First-principles data

Q: What does PBE give for GaMo$_{4}$S$_{8}$ in F$\bar{4}$3m?
A: The atomic volume is 18.2 Å3/atom.
In the lab, it shows a volume of 17.77 Å³/atom (diffraction).

Task: estimate the SCAN result for stannite-type copper zinc germanium selenide.
Answer: atomic volume 21.6 Å3/atom
As measured, Cu2ZnGeSe4 (I-42m) has a volume of 21.73 Å³/atom (diffraction).

Task: estimate the optB88-vdW result for Cs2In2(Te4O10)(TeO3)2 in P-1.
Answer: atomic volume 18.1 Å3/atom
Measurements on Cs2In2(Te4O10)(TeO3)2 (P-1) find a volume of 17.95 Å³/atom (298 K, diffraction).

Q: What does LAK give for ClO$_{8}$Pb$_{2}$Se$_{2}$V in P2$_{1}$?
A: The atomic volume is 16.3 Å3/atom.
In experiments on it, the volume is 15.75 Å³/atom (293 K, diffraction).

Q: What does BEEF-vdW give for m-zirconia?
A: The atomic volume is 12.1 Å3/atom.
As measured, ZrO2 (P21/c) has a volume of 11.73 Å³/atom (298 K, diffraction).

Task: estimate the PBE+D3 result for argyrodite-type Ag$_{8}$S$_{6}$Si in Pna2$_{1}$ (remark: it relaxed far from the starting structure).
Answer: atomic volume 19.1 Å3/atom
In experiments on it, the volume is 19.59 Å³/atom (diffraction).

Q: What does AM05 give for kesterite copper zinc germanium sulfide?
A: The atomic volume is 18.3 Å3/atom.

Task: estimate the r2SCAN result for NiAs-type PtSn.
Answer: atomic volume 20.3 Å3/atom
In the lab, it shows a volume of 19.81 Å³/atom (diffraction).

Task: estimate the vdW-DF3-opt2 result for B2 GaNi in Pm$\bar{3}$m.
Answer: atomic volume 12.2 Å3/atom
When it is measured, the volume is 12.09 Å³/atom (diffraction).

Task: estimate the rVV10 result for molybdenum tribromide in Pmmn.
Answer: atomic volume 28.8 Å3/atom
In experiments on it, the volume is 28.70 Å³/atom (298 K, diffraction).

Q: What does optB88-vdW give for Mn$_{3}$O$_{8}$Ta$_{2}$ in I4$_{1}$/a?
A: The atomic volume is 12.0 Å3/atom.
As measured, it has a volume of 11.81 Å³/atom (100 K, diffraction).

Task: estimate the LDA result for ordered scheelite-type bismuth iron molybdate.
Answer: atomic volume 13.1 Å3/atom

Q: What does PET-MAD (a learned potential that was trained on r2SCAN), at its own relaxed structure and not DFT's give for zirconium triiodide in Pmmn?
A: The atomic volume is 40.6 Å3/atom.
When ZrI3 (P63/mcm) is measured, the volume is 37.78 Å³/atom (diffraction).

Task: estimate the r2SCAN+D3 result for B33 NiZr in Cmcm.
Answer: atomic volume 16.3 Å3/atom
Experimentally, it has a volume of 16.65 Å³/atom (diffraction).

Q: What does BLYP give for Sr2YNbO6 in P21/c?
A: The atomic volume is 14.8 Å3/atom.
Measurements on it find a volume of 14.05 Å³/atom (293 K, diffraction).

Task: estimate the B3LYP result for CsLu7S11 in Cmce.
Answer: atomic volume 26.6 Å3/atom
When it is measured, the volume is 25.13 Å³/atom (293 K, diffraction).

Task: estimate the r2SCAN+D4 result for BiO$_{12}$Pb$_{3}$V$_{3}$ in Cc.
Answer: atomic volume 16.5 Å3/atom

Task: estimate the PBE+D3 result for Ti2SnC MAX phase in P63/mmc.
Answer: atomic volume 14.5 Å3/atom

Q: What does r2SCAN0 give for NaCl-type thorium monosulfide?
A: The atomic volume is 23.2 Å3/atom.
Experiment gives it a volume of 22.93 Å³/atom (diffraction).

Task: estimate the AM05 result for β′-AlNi$_{2}$Ti.
Answer: atomic volume 12.4 Å3/atom

Task: estimate the PBEsol result for osmium ditelluride in Pa$\bar{3}$.
Answer: atomic volume 21.8 Å3/atom
In experiments on OsTe2 (Pa-3), the volume is 21.81 Å³/atom (diffraction).

Task: estimate the LDA result for chalcopyrite cadmium germanium phosphide.
Answer: atomic volume 21.5 Å3/atom
When it is measured, the volume is 22.15 Å³/atom (diffraction).

Task: estimate the PET-OMATPES (a learned potential that was trained on r2SCAN), at its own relaxed structure and not DFT's result for CaF2-type cobalt disilicide.
Answer: atomic volume 12.5 Å3/atom
Experiment gives it a volume of 12.87 Å³/atom (diffraction).

Q: What does RPBE give for BaEu2ZnO5 in Pnma?
A: The atomic volume is 15.4 Å3/atom.
Experiment gives it a volume of 14.48 Å³/atom (diffraction).